Calculated properties

At the r²SCANh level, triclinic niobium pentabromide (NbBr5) [P-1] shows a theoretical E_gap of 2.49 eV. In experiments on NbBr5 (phase not stated), the band gap is 2.0 eV. At the LAK level, L21 MnRu2Si shows a site-resolved spin magnetic moment of Mn of 3.50 μB. According to BEEF-vdW, Ba6SbB3S12 [P21/c] has a mean atomic volume of 26.8 Å^3/atom. Measurements on it find a volume of 25.59 Å³/atom (293 K, diffraction). According to PBE0, beta-FeB [Pnma] has a site-resolved spin magnetic moment of Fe of 2.99 μB. When it is measured, the ordered moment is 1.1 μB (for Fe, 4 K, magnetisation). According to r²SCAN0, orthorhombic InGdBa2Te5 [Cmc2_1] (r2SCAN+rVV10 optimized structure) has a theoretical smallest direct gap of 2.24 eV. At the BEEF-vdW level, calcite-type vanadium borate [R-3c] shows a lattice parameter a of 4.657 angstrom and a c lattice constant of 14.736 angstrom. Experiment gives it a = 4.573, c = 14.32 Å (diffraction). According to QSGW with the vertex, defect chalcopyrite In2HgTe4 (r2SCAN+rVV10 optimized structure) has a theoretical E_gap of 1.51 eV. Experimentally, it has a band gap of 0.86 eV (defect chalcopyrite, 298 K, structure assignment uncertain). At the revPBE+D3 level, xenotime holmium phosphate shows an isotropic shear modulus of 64.9 GPa, an E (polycrystalline average) of 170 GPa, an isotropic Poisson's ratio of 0.309, an elastic tensor component C11 of 282 GPa, an elastic tensor component C12 of 28.2 GPa and an elastic tensor component C13 of 96.8 GPa. When it is measured, the Young's modulus is 170 GPa (polycrystal, 98% dense) and the Poisson's ratio is 0.299 (polycrystal, 98% dense). According to r²SCAN+D4, sinoite (disilicon dinitride oxide) has a ΔEf of -1.88 eV/atom. Experiment gives Si2ON2 (Cmc21) a formation enthalpy of -887.5 kJ/mol (sinoite, 298.15 K). At the optB86b-vdW level, chalcopyrite copper indium sulfide shows a lattice parameter a of 5.535 angstrom and a c lattice constant of 11.160 angstrom. When CuInS2 (I-42d) is measured, a = 5.528, c = 11.08 Å (chalcopyrite, 298 K). According to HSE06+D3, wurtzite-derived zinc silicon nitride has a mean atomic volume of 10.1 Å^3/atom. At the vdW-DF-cx level, rutile chromium dioxide shows a mean atomic volume of 9.4 Å^3/atom. Experiment gives it a volume of 9.50 Å³/atom (diffraction). At the MS2 level, cubic tantalum (Ta) [Im-3m] shows a lattice parameter a of 3.276 angstrom. Experimentally, it has a = 3.305 Å (bcc). According to G0W0@HSE06, trigonal ZrSeS [P3m1] (r2SCAN+rVV10 optimized structure) has a theoretical smallest direct gap of 2.44 eV. According to optB88-vdW, rhombohedral vanadium(III) chloride (VCl3) [R-3] has a mean atomic volume of 22.2 Å^3/atom. Experiment gives it a volume of 22.62 Å³/atom (diffraction). According to BEEF-vdW, monoclinic strontium magnesium fluoride (SrMgF4) [P2_1] has a lattice parameter a of 7.745 angstrom, a b-axis lattice constant of 17.238 angstrom, a c lattice constant of 7.959 angstrom and a β of 104.84 degrees. According to MS2, MgCu2-type Al2Ca has an isotropic shear modulus of 43.0 GPa, an E (polycrystalline average) of 104 GPa, an isotropic Poisson's ratio of 0.213, an elastic tensor component C11 of 123 GPa, an elastic tensor component C12 of 29.3 GPa and an elastic tensor component C13 of 29.3 GPa. In experiments on Al2Ca (Fd-3m), the Young's modulus is 85.5 GPa (nanoindentation) and the C11 is 97 GPa. According to r²SCAN+rVV10, spinel tin nitride has a bulk modulus B0 of 192 GPa. Experiment gives Sn3N4 (Fd-3m) a bulk modulus of 149 GPa (γ, spinel, equation of state). According to GLLB-SC, antifluorite magnesium germanide (at the r2SCAN geometry) has a theoretical smallest direct gap of 1.66 eV. When Mg2Ge (Fm-3m) is measured, the smallest direct gap is 1.64 eV. At the r²SCANh level, cubic scandium oxide shows a theoretical smallest direct gap of 5.40 eV. Experimentally, it has a band gap of 6.0 eV (approximate). According to RPBE, trigonal Nb2Co4O9 [P-3c1] has a site-resolved spin magnetic moment of Co of 2.46 μB. In the lab, Nb2Co4O9 (P-3c1) shows an ordered moment of 2.32 μB (trigonal, for Co, neutron diffraction). According to LAK, fayalite (iron orthosilicate) has a mean atomic volume of 11.2 Å^3/atom. When it is measured, the volume is 10.97 Å³/atom (293 K, diffraction). According to rVV10, cubic Os2RbO6 [Fd-3m] has a ΔEf of -1.39 eV/atom. According to BLYP, monoclinic indium tantalate has a ΔEf of -2.44 eV/atom. At the HSE06, corrected for spin-orbit coupling level, monoclinic W2YbLiO8 [P2/c] shows a ΔEf of -2.49 eV/atom. At the PBE0 level, T′-phase neodymium cuprate shows a ΔEf of -2.71 eV/atom. According to HSEsol, cubic cesium sodium bismuth chloride (Cs2NaBiCl6) [Fm-3m] has a mean atomic volume of 31.6 Å^3/atom. In experiments on Cs2NaBiCl6 (Fm-3m), the volume is 31.87 Å³/atom (298 K, diffraction). At the r²SCAN-L level, monoclinic Cu4KAsS4 [P2_1] shows a lattice parameter a of 6.520 angstrom, a b-axis lattice constant of 6.413 angstrom, a c lattice constant of 9.601 angstrom and a β of 103.02 degrees. According to r²SCANh, trigonal ZnMn2As2 [P-3m1] has a mean atomic volume of 20.0 Å^3/atom. In experiments on ZnMn2As2 (P-3m1), the volume is 19.13 Å³/atom (diffraction). At the HSE06 level, tetragonal Cd12Ge17B8O58 [P-4] (at the r2SCAN geometry) shows a theoretical smallest direct gap of 4.00 eV. According to B3LYP, tetragonal Fe14Y2B [P4_2/mnm] has a net magnetic moment μ of 2.10 μB per atom. When it is measured, the saturation moment per atom is 1.8 μB. At the PET-OMATPES (a learned potential that was trained on r²SCAN), at its own relaxed structure and not DFT's level, Heusler AlVMn2 [Fm-3m] shows a ΔEf of -0.44 eV/atom.